DFT results

Calculations on half-Heusler MgCuSb in F-43m with GGA-PBEsol yield a density of 5.938 g/cm³, a mean distance to the nearest neighbour of 2.670 Å, a lattice constant a of 6.167 Å and a mean distance from the Sb site to its 4 nearest neighbours of 2.670 Å. In the lab, MgCuSb (F-43m) shows a = 6.164 Å (cubic).
With GGA-PBEsol, we obtain for As1 Ga1 Li1 in P6$_{3}$/mmc, No. 194 a density of 4.979 g/cm³, a mean distance to the nearest neighbour of 2.690 Å, a lattice constant a of 4.581 Å, a lattice constant c of 5.564 Å and a mean distance from the As site to its 7 nearest neighbours of 2.782 Å.
Calculations on rocksalt hafnium nitride (under uniaxial strain of +1% in the [001] direction) with GGA-PBEsol yield a density of 13.92 g/cm³, a mean distance to the nearest neighbour of 2.247 Å, a shortest distance from N to its first shell of neighbours of 2.247 Å, a longest distance from N to its first shell of neighbours of 2.273 Å and a mean transverse strain of -0.151 %. Measurements on unstrained HfN (Fm-3m) find a density of 14 g/cm³.
With GGA-PBEsol, we obtain for cesium hexachloroplumbate(IV) (Cs$_{2}$PbCl$_{6}$) in Fm$\bar{3}$m, No. 225 (ε$_{biax}$ = -2.4% in the (001) plane) a density of 4.135 g/cm³, a mean distance to the nearest neighbour of 2.771 Å, a shortest distance from Cs to its first shell of neighbours of 3.597 Å, a longest distance from Cs to its first shell of neighbours of 3.682 Å and a strain normal to the (001) plane of 2.238 %.
With GGA-PBEsol, we obtain for ordered Hf$_{0.5}$Zr$_{0.5}$N in P$\bar{6}$m2, No. 187 a density of 10.65 g/cm³, a mean distance to the nearest neighbour of 2.260 Å, a lattice constant a of 3.144 Å, a lattice constant c of 5.419 Å and a mean distance from the Zr site to its 6 nearest neighbours of 2.276 Å.
With GGA-PBEsol, we obtain for B1 Ga3 P4 in P$\bar{4}$3m, No. 215 a density of 4.040 g/cm³, a mean distance to the nearest neighbour of 2.153 Å, a lattice constant a of 5.209 Å, a mean distance from B to its 4 nearest neighbours of 2.044 Å and a mean distance from Ga to its 4 nearest neighbours of 2.335 Å.
Calculations on cubic lithium sulfide (ε$_{biax}$ = +1.5% in the (110) plane) with GGA-PBEsol yield a density of 1.652 g/cm³, a mean distance to the nearest neighbour of 2.453 Å, a shortest distance from Li to its first shell of neighbours of 2.453 Å, a longest distance from Li to its first shell of neighbours of 2.480 Å and a strain normal to the (110) plane of -0.656 %. Measurements on unstrained Li2S (Fm-3m) find a density of 1.66 g/cm³ (given as specific gravity).
With r²SCAN, we obtain for boron phosphide (BP) in P$\bar{6}$m2, No. 187 a density of 3.341 g/cm³, a mean distance to the nearest neighbour of 2.183 Å, a lattice constant a of 3.031 Å, a lattice constant c of 2.610 Å and a shortest distance from B to another atom of 2.183 Å. In experiments on BP (cubic, F-43m), the density is 2.97 g/cm³.
Calculations on TiIn3N4 in Pm-3m with GGA-PBEsol yield a density of 7.774 g/cm³, a mean distance to the nearest neighbour of 2.288 Å, a lattice constant a of 4.575 Å, a mean distance from Ti to its 6 nearest neighbours of 2.288 Å and a mean distance from In to its 6 nearest neighbours of 2.288 Å.
Calculations on YNi2Si2 in I4/mmm with GGA-PBEsol yield a density of 5.989 g/cm³, a mean distance to the nearest neighbour of 2.428 Å, a lattice constant a of 3.926 Å, a lattice constant c of 9.442 Å and a mean distance from the Y site to its 18 nearest neighbours of 3.100 Å. As measured, YNi2Si2 (I4/mmm) has a = 3.963, c = 9.544 Å (powder X-ray diffraction).
With GGA-PBEsol, we obtain for dihafnium silicide (Hf$_{2}$Si) in I4/mcm, No. 140 a density of 11.74 g/cm³, a mean distance to the nearest neighbour of 2.705 Å, a lattice constant a of 6.509 Å, a lattice constant c of 5.140 Å and a mean distance from the Si site to its 10 nearest neighbours of 2.732 Å. Experiment gives Hf2Si (I4/mcm) a density of 11.7 g/cm³ (tetragonal, calculated from lattice constants) and a = 6.48, c = 5.21 Å (tetragonal).
Calculations on Ga1 In2 P3 in P$\bar{3}$m1, No. 164 with GGA-PBEsol yield a density of 5.707 g/cm³, a mean distance to the nearest neighbour of 2.641 Å, a lattice constant a of 3.782 Å, a lattice constant c of 9.216 Å and a mean distance from the P site to its 6 nearest neighbours of 2.671 Å.